{"formula": "dihafnium sulfide (Hf₂S)", "sg": "P6₃/mmc", "xc": "r2SCAN with the coupling to phonons", "electronic specific heat coefficient γ calculated with r2SCAN [mJ/(mol K²)]": 3.56}
{"formula": "ordered Ga₀.₅Al₀.₅Bi", "sg": "I4̄2d", "xc": "r2SCAN+rVV10", "bulk elastic modulus [GPa]": 45}
{"formula": "LiIn4P3Te2", "sg": "I-4m2", "xc": "HSE06", "theoretical direct band gap [eV]": 1.47}
{"formula": "LaBN₂", "sg": "P2₁", "xc": "r²SCAN", "atomic volume [Å3/atom]": 13, "experiment": "LaBN2 (P-1): volume 12.64 Å³/atom (diffraction)"}
{"formula": "tantalum disilicide (TaSi₂)", "sg": "I4/mmm", "case": "(001) facet", "xc": "GGA-PBEsol", "work function Φ [eV]": 4.2, "experiment": "TaSi2 (P6222): work function 4.71 eV (298 K)"}
{"formula": "Gd3Y13O24", "sg": "P1", "xc": "r²SCAN", "bulk elastic modulus [GPa]": 147}
{"formula": "K₂BaNiO₃", "sg": "P4/mmm", "xc": "r2SCAN+U", "atomic volume [Å3/atom]": 20}
{"formula": "CaAgBi", "sg": "P6₃mc", "xc": "r²SCAN", "EPC constant λ at an n-type doping level of 0.1 electrons/atom (r2SCAN)": 0.64, "Allen-Dynes logarithmic average frequency ω_ln for n-type doping of 0.1 carriers per atom, calculated with r2SCAN [meV]": 5.5, "superconducting T_c from an anisotropic r2SCAN calculation with 0.1 extra electrons/atom [K]": 1.7, "T_c at 0.1 e/atom electron doping (r2SCAN) [K]": 1.6}
{"formula": "BiSb2As", "sg": "Pmn21", "xc": "r2SCAN+rVV10", "net magnetization [μB per atom]": 0.0}
{"formula": "TiCo₄Be₃", "sg": "P4/mmm", "xc": "GGA-PBEsol", "ρ [g/cm^3]": 6.80, "formation energy with respect to competing phases [meV/atom]": 3, "electronic density of states at the Fermi level N(E_F) [per eV per atom]": 0.55}
{"formula": "Cd₄PTe₂I", "sg": "Pmn2₁", "xc": "r2SCAN+rVV10", "enthalpy of formation [eV per atom]": -0.4}
{"formula": "CeHf₂GeO₈", "sg": "I4̄2m", "xc": "HSE06", "enthalpy of formation [eV per atom]": -3.1}
{"formula": "BaSrGaNbO₆", "sg": "F4̄3m", "case": "(110) facet, same orientation, cut at a different position", "xc": "r²SCAN", "remark": "may be polar", "specific surface energy [J/m^2]": 3.5}
{"formula": "Tb₂MnO₄(PO₄)", "sg": "I4̄m2", "case": "temperature: 300", "xc": "Boltzmann equation in r2SCAN+rVV10", "average phonon broadening relative to mode frequency at 300 K from the BTE with the r2SCAN functional [%]": 1.50, "coherence fraction κ_C/(κ_P + κ_C) at 300 K from r2SCAN BTE calculations [%]": 2.33}
{"formula": "BaMn₂Te₆", "sg": "I4/mmm", "xc": "r2SCAN+rVV10", "optical transmission window width above the lowest-energy plasmon [eV]": 0.00, "hyperbolic bandwidth [eV]": 1.99, "metric chroma (C*)": 26, "CIE 1976 lightness (L*)": 74, "a* (+ red, − green)": 21, "CIE b*": 15}
{"formula": "CaMnO3", "sg": "Pnma", "case": "(121) surface", "xc": "r²SCAN", "specific surface energy [J/m^2]": 1.3}